| compound | space group | functional | remark | energy of formation [eV per atom] | observed |
|---|---|---|---|---|---|
| In<sub>4</sub>GaP<sub>4</sub>Sb | Imm2, No. 44 | DFT (LDA) | doubtful: it includes the strain energy of another functional's geometry | -0.2 | - |
| K<sub>2</sub>SBr<sub>6</sub> | Fm-3m, No. 225 | MS0 | - | -0.9 | - |
| LaPt<sub>2</sub>Ga | P6<sub>3</sub>/mmc, No. 194 | vdW-DF-C09 | doubtful: it includes the strain energy of another functional's geometry | -0.9 | - |
| Co6BSn2 | Fm-3m | BEEF-vdW | - | 0.0 | - |
| Y<sub>4</sub>InSeS<sub>2</sub> | I-4m2, No. 119 | r2SCAN+D3(BJ) | - | -1.8 | - |
| Na2CN2 | C2/m | SOGGA | doubtful: it includes the strain energy of another functional's geometry | -0.5 | - |
| Zr<sub>2</sub>Co<sub>3</sub>Al | P6<sub>3</sub>/mmc, No. 194 | DFT (LDA) | doubtful: it includes the strain energy of another functional's geometry | -0.5 | - |
| Ca2Cu2Ga | Immm | DFT-PBEsol | - | -0.3 | - |
| TaMoS<sub>4</sub> | Pmma, No. 51 | r2SCAN+D3(BJ) | - | -1.2 | - |
| TiV5Co5Ir | Cm | DFT-HSE06 | doubtful: it includes the strain energy of another functional's geometry | -0.4 | - |
| A15 Nb3Al | Pm-3n | rSCAN | - | -0.2 | formation enthalpy -77 kJ/mol (powder, 298 K, Knudsen effusion vapour pressure) |
| Fe<sub>4</sub>Si<sub>5</sub>Ge<sub>3</sub> | C2, No. 5 | WC | doubtful: it includes the strain energy of another functional's geometry | -0.2 | - |
| SrRuP<sub>2</sub>O<sub>8</sub> | C2/m, No. 12 | MACE-MPA-0 (machine-learned potential) | - | -2.3 | - |
| Co<sub>2</sub>B | I4/mcm, No. 140 | DFT-PBEsol | - | -0.3 | - |
| ZrMoTiSe<sub>3</sub>Te<sub>3</sub> | Cm, No. 8 | r2SCAN+rVV10 | - | -0.8 | - |
| Nb<sub>2</sub>Se<sub>3</sub> | P3m1, No. 156 | rVV10 | - | -0.7 | - |
| Mg<sub>4</sub>HgSeTe<sub>4</sub> | I-4, No. 82 | DFT (LDA) | doubtful: it includes the strain energy of another functional's geometry | -0.8 | - |
| Yb2CoNi3Si4 | C222 | DFT-PBEsol | - | -0.8 | - |
| CaNiPN | P4/nmm, No. 129 | DFT-HSE06 | doubtful: it includes the strain energy of another functional's geometry | -1.0 | - |
| LaY<sub>5</sub>As<sub>6</sub> | C2/m, No. 12 | DFT-PBEsol | - | -1.6 | - |
| La4PSe2S | I4/mmm | DFT-r2SCAN | - | -2.2 | - |
| Sc<sub>5</sub>Ag<sub>4</sub>Al | P4/mmm, No. 123 | DFT-HSE06 | doubtful: it includes the strain energy of another functional's geometry | -0.3 | - |
| La<sub>4</sub>AlGa<sub>3</sub> | C2/m, No. 12 | DFT (LDA) | doubtful: it includes the strain energy of another functional's geometry | -0.5 | - |
| Ni<sub>6</sub>Zn<sub>2</sub>N | Fm-3m, No. 225 | DFT-PBEsol | - | -0.2 | - |
| sudovikovite (PtSe<sub>2</sub>) | - | rev-vdW-DF2 | - | -0.4 | - |
| NbV3O10 | P1 | DFT-HSE06 | doubtful: it relaxed to a cell whose proportions differ from the given one's by over 8% | -2.5 | - |
| Rb2NaLaF6 | I4/m, #87 | OFR2 | doubtful: it includes the strain energy of another functional's geometry | -3.3 | - |
| Ga<sub>2</sub>SnTe | I-42d, No. 122 | DFT-HSE06 | - | -0.2 | - |
| ScBi<sub>2</sub>SbSe<sub>6</sub> | Cm, No. 8 | DFT (LDA) | doubtful: it includes the strain energy of another functional's geometry | -0.6 | - |
| Cu<sub>2</sub>GaBSe<sub>3</sub>S | Pm, No. 6 | DFT-r2SCAN | - | -0.4 | - |
| Au<sub>2</sub>Ag<sub>8</sub>Zn | C2/m, No. 12 | DFT-HSE06 | doubtful: it includes the strain energy of another functional's geometry | 0.0 | - |
| SrMg<sub>5</sub> | P6/mmm, No. 191 | MS-PBEl | doubtful: it includes the strain energy of another functional's geometry | 0.0 | - |